First-principles data

Compound	Space group	System	Functional	Remark	Result	measured
In2NP	R3m	-	MACE-MPA-0 (machine-learned potential)	-	formation energy 0.04 eV per atom	-
IrRhCo<sub>2</sub>	Cm	uniaxially strained by +2% along [010]	GGA-PBEsol	-	density of states within about 0.2 eV of the Fermi level 1.441 states/eV per atom; mean Fermi velocity 3.040 10⁵ m/s; spin polarisation near the Fermi level -7.30 %; largest spin moment on one atom 1.260 μB; energy relative to the unstrained cell 5.644 meV/atom; uniaxial stress, positive in tension 7.328 GPa	-
CsCdI<sub>2</sub>Br	Pmmm	uniaxially strained by +1.2% along [010]	HSE06@PBE	-	computed band gap 2.19 eV	-
Cd2HgZn2S5	Cm	-0.5% uniaxial strain along [010]	PW91	-	computed smallest direct gap 1.025 eV	-
Ge<sub>2</sub>SbPO	Cm	biaxial ε<sub>∥</sub> = -1.5%, (100) plane	GGA-PBEsol	-	longest distance from P to its first shell of neighbours 2.369 Å; strain normal to the (100) plane 0.776 %	-
Co<sub>2</sub>Ni<sub>2</sub>GeSi<sub>3</sub>	Pm	-	GGA-PBE	-	density of states within about 0.2 eV of the Fermi level 0.332 states/eV per atom	-
BiScO3	R3m	-	GGA-PBE	-	volume 15.1 Å³ per atom	BiScO3 (C2): volume = 13.73 Å³/atom (diffraction)
Ga<sub>2</sub>AlN<sub>3</sub>	P6<sub>3</sub>mc	-	PBEsol+D3(BJ)	-	electron effective mass 0.22 electron masses	-
BaAu<sub>4</sub>Bi<sub>2</sub>	R-3m	biaxial ε<sub>∥</sub> = -1%, (0001) plane	GGA-PBE	-	volume 27.9 Å³ per atom	-
LiTaO<sub>3</sub>	Cmcm	-	SevenNet-l3i5+D3(BJ) (machine-learned potential)	-	energy relative to the R3c structure 201.8 meV/atom	-
cubic Cs<sub>2</sub>AgSbBr<sub>6</sub>	-	-	LAK	doubtful: it includes the strain energy of another functional's geometry	formation energy -1.41 eV per atom	-
NaNbO<sub>3</sub>	R3m	uniaxially strained by +0.8% along [0001]	GGA-PBEsol	-	volume 12.4 Å³ per atom	unstrained NaNbO3 (Pbcm): volume = 11.89 Å³/atom (diffraction)
Sn<sub>2</sub>Mo<sub>2</sub>Se<sub>3</sub>Te<sub>5</sub>	P3m1	-	rev-vdW-DF2	-	formation energy -0.14 eV per atom	-
Ta<sub>2</sub>O<sub>5</sub>	Pmm2	-	GGA-PBEsol	-	volume 12.3 Å³ per atom	Ta2O5 (Pmmm): volume = 12.73 Å³/atom (diffraction)
AlZn	Pmma	-	GGA-PBEsol	-	density of states within about 0.2 eV of the Fermi level 0.383 states/eV per atom	-
NbMoV<sub>2</sub>O<sub>8</sub>	Pmmm	-	GGA-PBEsol	-	density of states within about 0.4 eV of the Fermi level 0.545 states/eV per atom; spin polarisation near the Fermi level 54.63 %; largest spin moment on one atom 1.486 μB	-